PBEsol predicts that orthorhombic Sc3HfN4 (scandium hafnium nitride) [Cmmm] (uniaxial ε_[001] = -3%, ε_⊥ = 0) has a theoretical band gap of 0.00 eV.

PBEsol predicts that Nb4Al3Mo2 [P-3m1] has a theoretical band gap of 0.00 eV.

r2SCAN gives tetragonal CdGaGeInN4 [I-4] (-1% [100] uniaxial strain) an electron effective mass of 0.11 m_e.

MACE-MPA-0 (machine-learned potential) gives tetragonal V-Co compound V7Co [I4/mmm] a formation energy of -0.07 eV/atom.

PBEsol gives triclinic ordered MgSi0.5Ge0.5O3 [P1] (+0.75% [001] uniaxial strain) (remark: doubtful: it relaxed to a cell whose proportions differ from the given one's by over 8%) an electron effective mass of 0.38 m_e.

PBEsol gives SnSi4C [Imm2] a volume of 18.3 Å³/atom.

r2SCAN predicts that a 2D form of BiGeScTe4 (ε_biax = +1% in plane) (remark: doubtful) has an electron affinity of 5.06 eV.

PBEsol gives trigonal Nb-Ru compound Nb2Ru [P-3m1] a volume of 16.0 Å³/atom.

PBEsol gives monoclinic PtPd3P (platinum palladium phosphide) [C2/m] (+2% isotropic strain within the (001) plane) a volume of 15.2 Å³/atom.

In the lab, MgTa2O6 (P42/mnm) shows a band gap of 4.28 eV (absorption edge in optical transmission). HSE06 gives orthorhombic magnesium ditantalate [Cmmm] a theoretical band gap of 4.02 eV.

GFN1-xTB (tight binding) gives rhombohedral Ga5N4Sb [R3m] (+1% isotropic strain within the (0001) plane) an energy relative to the unstrained cell of 1.755 meV/atom and a mean in-plane stress, positive in tension of 1.806 GPa.

HSE06 gives BaAuP [I-4m2] (on the lattice of SrAuP) a theoretical band gap of 0.00 eV.

B3PW91 predicts that orthorhombic ordered InP0.25As0.25Sb0.5 [Amm2] (1 GPa) has a volume of 30.5 Å³/atom.

r2SCAN predicts that monoclinic Se6Si5 [C2/m] has a formation energy of 0.01 eV/atom.

r2SCAN gives tetragonal BaIr2B2 (barium iridium boride) [I4/mmm] a volume of 17.8 Å³/atom.

optB88-vdW gives M'-type yttrium orthotantalate ([010]–[001] shear strain: +3.6%) an electron effective mass of 1.73 m_e.